Simulation summary

formula & space group & system & lab value & method & remark & result \\
\hline
ordered SnS0.5Te1.5 & P3m1, #156 & - & - & PBE & - & calculated energy band gap 0.0 eV \\
CrPSe4 & - & sheet, +3% biaxial strain in its plane & - & LDA & - & largest on-site spin moment 3.188 μB \\
ordered Mg0.75Cd0.25F2 & Cmmm, #65 & +4.5% strain applied along the [100] axis & - & WC & - & calculated direct band gap 5.061 eV \\
wurtzite lithium fluoride & P6_3mc, #186 & - & LiF (Fm-3m): highest zone-centre phonon = 305.2 cm⁻¹ & PET-MAD-S 1.6 (machine-learned potential) & without LO-TO splitting & top zone-centre optical mode 520 cm⁻¹ \\
RuPtCo4Si6 & I-42m, #121 & - & - & PET-OMat-S (machine-learned potential) & - & cell volume per atom 14 Å^3/atom \\
BaMn3Sn4O12 & Im-3, #204 & - & - & PBE+U & - & unit-cell parameter a 7.983 angstrom \\
ordered Ge0.25Si0.75 & P2_1/m, #11 & under 1.5 GPa pressure & Ge0.25Si0.75 (diamond-type random alloy, Fd-3m): highest zone-centre phonon = 502 cm⁻¹ (film, 300 K, Raman scattering) & Tersoff (force field) & without LO-TO splitting & top zone-centre optical mode 539 cm⁻¹ \\
WMo2Si6 & C222, #21 & ε_biax = +1.5% in the (010) plane & - & HSEsol & - & calculated energy band gap 0.5 eV \\
bcc cobalt & - & - & saturation moment per atom = 1.41 μB (bcc) & PBEsol & - & magnetic moment 1.7 Bohr magnetons per atom \\
Ge4SiC3 & P3m1, #156 & - & - & PBE & - & average DOS within approximately ±0.2 eV of the Fermi level 0.209 states/eV per atom \\
Ge3Si3C & Cm, #8 & - & - & LDA & - & calculated energy band gap 0.0 eV \\
cubic sodium thioantimonate & - & - & - & PBEsol+D3(BJ) & - & CBM effective mass 0.72 m0 \\
In2AsBi & P-4m2, #115 & - & - & PBEsol & - & lowest q = 0 optical phonon frequency ν_opt (minus sign if imaginary) 21.96 cm⁻¹ \\
Ba3HfTi2O9 & Pmm2, #25 & - & - & r2SCAN & - & CBM effective mass 0.88 m0 \\
Cd2Bi & P6_3/mmc, #194 & - & - & SevenNet-0 (machine-learned potential) & - & cell volume per atom 27 Å^3/atom \\
InSi2VO8 & I-4m2 & - & - & vdW-DF-C09 & - & calculated energy band gap 1.1 eV \\
TiSnSe2Te2 & - & sheet & - & PBE & - & average nearest-neighbor distance 2.667 angstrom; height difference Δz between the highest and lowest atoms 3.356 angstrom; unit-cell parameter a 3.779 angstrom; length of lattice vector b 6.915 angstrom; ⟨d⟩ from the Ti site to its 6 NNs 2.694 angstrom \\
VNb2N3 & P-6m2, #187 & - & - & PBE & - & average DOS within approximately ±0.2 eV of the Fermi level 0.148 states/eV per atom \\
CaMgGe & F-43m, #216 & ε_biax = -3% in the (111) plane, all other strains zero & - & PBEsol & doubtful & average ε∞ 13.18; long-wavelength index of refraction (isotropic average) 3.631 \\
ordered W0.75Mo0.25O3 & Pmm2, #25 & ε_biax = -1.6% in the (001) plane & - & PBE & - & calculated direct band gap 0.276 eV \\
elpasolite Rb2KGaF6 & Fm-3m, #225 & - & - & PBE & - & cell volume per atom 18 Å^3/atom \\
ordered Sn3.5Ge1.5Pb & P3m1, #156 & - & - & MACE-MPA-0 (machine-learned potential) & - & lowest q = 0 optical phonon frequency ν_opt (minus sign if imaginary) 15.10 cm⁻¹ \\
corundum V2O3 & R-3c & - & formation enthalpy = -296 kcal/mol (298 K) & PBEsol & - & formation enthalpy -2.4 eV atom⁻¹ \\
TiWSn6 & C2/m, #12 & - & - & PBE & - & calculated density 8.646 g/cm3; average nearest-neighbor distance 2.956 angstrom; unit-cell parameter a 10.20 angstrom; length of lattice vector b 5.070 angstrom; lattice constant c 7.555 angstrom; angle between the a and c axes of the conventional cell 111.9 ° \\
ordered Ta0.25Nb0.75C & Pmmm, #47 & -1.5% strain applied along the [001] axis & - & PBEsol & doubtful & strain-induced change in total energy 3.727 meV atom⁻¹ \\
ordered AlSe0.5S0.5 & - & 2D slab, using the Ga2SeS cell parameters & - & HSE06 & - & conduction band minimum below the vacuum level 3.7 eV \\
Ta5MoN6 & P-6m2, #187 & - & - & r2SCAN & - & unit-cell parameter a 2.936 angstrom; lattice constant c 17.22 angstrom; calculated density 14.01 g/cm3; average nearest-neighbor distance 2.218 angstrom; shortest center-to-vertex distance in the Mo coordination polyhedron 2.204 angstrom; maximum first-shell bond length around molybdenum 2.204 angstrom \\
orthorhombic GeS & Pnma & - & formation enthalpy = -69 kJ/mol (orthorhombic) & LDA & - & formation enthalpy -0.4 eV atom⁻¹ \\
K3Re2OBr10 & I4/mmm, #139 & -1% strain applied along the [001] axis & - & MACE-MPA-0 (machine-learned potential) & - & cell volume per atom 33 Å^3/atom \\
InGaNSb & Pmm2, #25 & - & - & r2SCAN & - & calculated energy band gap 0.0 eV \\
Ru2CoSn & Fm-3m, #225 & - & - & r2SCAN & doubtful & shear modulus (VRH average) 75.78 GPa; Young's modulus (Voigt–Reuss–Hill average) 202.9 GPa; C11 284.6 GPa; C12 172.3 GPa; C44 92.66 GPa; Poisson's ratio (Voigt–Reuss–Hill average) 0.339 \\
Li2AgNbO4 & P-6m2, #187 & under 12 GPa pressure & - & PET-MAD-S 1.6 (machine-learned potential) & - & cell volume per atom 11 Å^3/atom \\